When a Re atom occupying a Hf lattice site in cotunnite HfO₂ [#62] (1 in every 8 substituted) is calculated with optB86b-vdW, the cell spin magnetic moment is 3.001 μ_B and the max. atomic spin moment ms is 2.335 μ_B. We ran PET-OMat-S (machine-learned potential) on a Sn atom occupying a Sb lattice site (site 2 of 3) in Ba₂Pd₃Sb₄Y [#21] (1 in every 12 substituted) and found that its substitution energy is 0.09 eV. When a (100) slab of RuTa₅ [#12] (film thickness 9.7 Å) is calculated with DFT-r2SCAN, the D(E) averaged from about 0.2 eV below to about 0.2 eV above EF is 0.899 states/eV per atom. We ran N12 on a (100) slab of Pt₇Sn₃ [#12] (film thickness 22.8 Å) (remark: doubtful: it includes the strain energy of another functional's geometry) and found that its surface energy is 1.06 J/m2. We ran DFT-PBEsol on a neutral Se-site vacancy in FeO₆Rb₂Se₂ [#166] (44-atom supercell, elemental reference states) and found that its defect formation energy is 0.82 eV. We ran AM05 on Sr5CaZn6 [Cmmm] (remark: without LO-TO splitting) and found that its maximum zone-center phonon frequency (no LO-TO splitting) is 163 cm-1. We ran DFT-PBEsol on a (100) slab of NbW₄ [#12] (film thickness 19.4 Å) and found that its E_vac − EF is 4.44 eV. We ran HSE06+D3 on HfI₆Na₂ [#148] and found that its theoretical minimum vertical band gap is 3.203 eV. When a neutral Ru-site vacancy in Ga₈RuZr₂ [#123] (44-atom supercell, elemental reference states) is calculated with DFT (LDA) (remark: doubtful: it includes the strain energy of another functional's geometry), the defect formation energy is 1.59 eV. When a neutral Si-site vacancy in Cu₃Si₂ [#166] (35 atoms/cell) is calculated with DFT-r2SCAN, the D(E) averaged from about 0.4 eV below to about 0.4 eV above EF is 0.290 states/eV per atom. When a Se atom occupying a Br lattice site (next to 1 Fe) in Br₅Cs₃Fe [#140] (1 in every 20 substituted) is calculated with r2SCAN+rVV10, the substitution energy is 1.45 eV. When a (0001) slab of AsFe₃ [#194] (film thickness 6.3 Å) is calculated with HSE03, the theoretical energy gap is 0.00 eV. We ran r2SCAN+rVV10 on a (001) slab of CoGe [#62] (film thickness 9.1 Å) and found that its E_vac − EF is 4.69 eV. We ran DFT-PBEsol on a (010) surface slab of Mo₅TiV₆ (thickness ≈ 13 Å, indexed as {110} in the underlying cubic cell, Ta substituted for the outermost V) and found that its average nearest-neighbor distance is 2.613 Å, its thickness between the outermost atoms is 11.00 Å and its nearest-neighbour separation between a substitutional atom and the host film is 2.625 Å. We ran DFT-HSE06 on a Mg atom occupying a Zn lattice site in Mn₂NRuZn [#123] (1 in every 8 substituted) and found that its D(E) averaged from about 0.4 eV below to about 0.4 eV above EF is 0.306 states/eV per atom, its spin polarization around the Fermi energy is -16.32 %, its cell spin magnetic moment is 5.028 μ_B and its max. atomic spin moment ms is 3.680 μ_B. We ran DFT-PBEsol on Hf₂N₂Se [#194] and found that its average electron effective mass is 0.42 m₀. We ran DFT-HSE06 on a (110) slab of Al₃CuNi₄ [#123] (film thickness 8.1 Å) and found that its D(E) averaged from about 0.2 eV below to about 0.2 eV above EF is 0.395 states/eV per atom. When a Bi atom occupying a Ti lattice site in ilmenite NiO₃Ti (x_Bi = 25%) is calculated with DFT-HSE06 (remark: not the ground state), the theoretical maximum gap around the Fermi energy is 2.365 eV, the theoretical occupied-unoccupied gap is 0.095 eV, the cell spin magnetic moment is 7 μ_B and the max. atomic spin moment ms is 1.710 μ_B. We ran DFT-r2SCAN on a neutral Al-site vacancy (next to 4 As) in Al₃As₂P [#119] (30 atoms/cell) and found that its mean outward relaxation of the nearest neighbours around the defect is -0.068 Å and its largest displacement of a host atom is 0.070 Å. When ordered Ga₀.₂Al₀.₈As₀.₄Sb₀.₆ [#160] is calculated with DFT-PBEsol, the K0 is 59 GPa. When a neutral Cd-site vacancy (site 1 of 4) in ordered Cd₀.₅Zn₀.₅S₀.₅Se₀.₅ [#6] (32 atoms/cell) is calculated with DFT-HSE06 (remark: doubtful: the run may have ended in a false, metastable or unconverged electronic or spin state), the theoretical maximum gap around the Fermi energy is 1.896 eV and the theoretical occupied-unoccupied gap is 0.000 eV. In experiments on Cd0.5Zn0.5S0.5Se0.5 (wurtzite, P63mc), the band gap is 2.43 eV (film, 300 K, optical transmission). When a Cu atom occupying an In lattice site in rh-In₂O₃ (x_Cu = 6.25%) is calculated with DFT-HSE06, the theoretical maximum gap around the Fermi energy is 2.607 eV, the theoretical occupied-unoccupied gap is 2.607 eV, the cell spin magnetic moment is 2 μ_B and the max. atomic spin moment ms is 1.072 μ_B. In experiments on undoped In2O3 (corundum (α), R-3c), the optical gap is 3.7 eV. We ran DFT-HSE06 on Rb2FeI4 [P21] (remark: doubtful) and found that its theoretical maximum gap around the Fermi energy is 3.331 eV. When the (11-20) surface of LaTlSSe [R3m] (4.3 Å film) is calculated with DFT-HSE06, the theoretical energy gap is 3.17 eV. We ran r2SCAN+D3(BJ) on HfO₈Ti₂V [#8] and found that its max. atomic spin moment ms is 0.791 μ_B. When a neutral Co-site vacancy (site 1 of 2) in Co₆IrPt [#187] (24-atom supercell, elemental reference states) is calculated with SevenNet-l3i5 (machine-learned potential), the defect formation energy is 1.06 eV. When Mo₂Pd₃ [#139] is calculated with MEAM (force field) (remark: doubtful: it relaxed to a cell whose proportions differ from the given one's by over 8%), the G_VRH is 62.29 GPa, the Young's modulus E in the Hill approximation is 171.6 GPa, the elastic tensor component C11 is 304.7 GPa, the elastic tensor component C12 is 182.1 GPa, the elastic tensor component C13 is 211.4 GPa and the elastic tensor component C33 is 275.5 GPa. When a Se atom occupying a Cl lattice site (site 2 of 3) in AgCl₅Na₄ [#12] (1 in every 15 substituted) is calculated with DFT-HSE06, the a-axis length is 6.992 Å, the b-axis lattice constant is 3.971 Å, the lattice parameter c is 16.56 Å, the ⟨dNN⟩ (dopant site, 6-fold coordination) is 2.959 Å and the ΔV_atom/V_atom is 1.735 %. We ran DFT-HSE06 on a (100) slab of LaMg₂Pd₂ [#139] (film thickness 8.2 Å) (remark: doubtful: it includes the strain energy of another functional's geometry) and found that its surface energy is 0.97 J/m2. We ran WC on a (0001) slab of Ag₃Sn [#194] (film thickness 7.1 Å) (remark: doubtful: the k-mesh, or the interpolation on it, may be too coarse) and found that its D(E) averaged from about 0.2 eV below to about 0.2 eV above EF is 0.349 states/eV per atom. We ran DFT-PBEsol on a (010) slab of As₃GeInZn [#8] (film thickness 8.2 Å) and found that its electron affinity is 4.45 eV. We ran DFT-HSE06 on a (112̄0) slab of Ba₂H₃I [#164] (film thickness 11.1 Å) and found that its electron affinity is 0.90 eV.